{"compound": "Ca5Sb3", "space_group": "P63/mcm, #193", "method": "DFT-PBE", "density [g/cm³]": 3.77, "energy above competing phases [meV/atom]": -39, "cohesive energy [eV/atom]": 3.20, "states at Fermi level [per eV per atom]": 0.17}
{"compound": "Ga2Mn2S5", "space_group": "P-3m1, #164", "method": "r2SCAN+rVV10", "mean voltage with Li down to 0.05 V [V]": 1.14, "capacity for Li down to 0.05 V [mAh/g]": 916, "change of volume with Li down to 0.05 V [%]": 95}
{"compound": "Zr2SBr2", "space_group": "R-3m", "method": "DFT-PBE", "formation energy [eV/atom]": -1.4}
{"compound": "BiMg2Na3O6", "space_group": "C2/m, #12", "method": "DFT-r2SCAN", "shear modulus [GPa]": 69.2, "Young's modulus [GPa]": 169}
{"compound": "AuPbSiTe3", "space_group": "C2/m, #12", "method": "rev-vdW-DF2", "magnetic moment [μB/atom]": 0.0}
{"compound": "K5Te3", "space_group": "I4/mcm, #140", "method": "DFT-PBE", "formation energy [eV/atom]": -0.9}
{"compound": "Se2SrTeZr", "space_group": "Pnma, #62", "method": "DFT-HSE06", "calculated least direct gap [eV]": 0.45}
{"compound": "Al2CdLi2Te5", "space_group": "P3m1, #156", "method": "HSEsol", "volume [Å³/atom]": 28}
{"compound": "Ba2IrSe6Ta", "space_group": "Pnnm, #58", "method": "r2SCAN+rVV10", "magnetic moment [μB/atom]": 0.0}
{"compound": "F4MnNi", "space_group": "I41md, #109", "method": "r2SCAN+U", "volume [Å³/atom]": 12}
{"compound": "Hf2N7Ta6", "space_group": "Fm-3m, #225", "method": "DFT-r2SCAN", "volume [Å³/atom]": 12}
{"compound": "ErRhGa", "space_group": "Pnma", "method": "DFT-PBE", "formation energy [eV/atom]": -0.9}
{"compound": "C5H4Se3", "space_group": "Cmc21, #36", "method": "r2SCAN+D4", "magnetic moment [μB/atom]": 0.0}
{"compound": "SmBiPo", "space_group": "P4/nmm", "method": "the Hubbard-I limit (on PBEsol, with multiplets scaled to measurement)", "height of the empty 4f level above the Fermi level [eV]": 0.35, "valence of the lanthanide in the Hubbard-I limit": 3}
{"compound": "vacancy-ordered double perovskite Br6Cs2Pd", "method": "rev-vdW-DF2", "magnetic moment [μB/atom]": 0.0}
{"compound": "AsGe", "space_group": "P-4, #81", "method": "r2SCAN+D4", "density [g/cm³]": 5.31, "energy above competing phases [meV/atom]": 87, "states at Fermi level [per eV per atom]": 0.27, "measured": "AsGe (tetragonal high-pressure phase (distorted NaCl), quenched, I4mm): density 6.1 g/cm³ (X-ray density)"}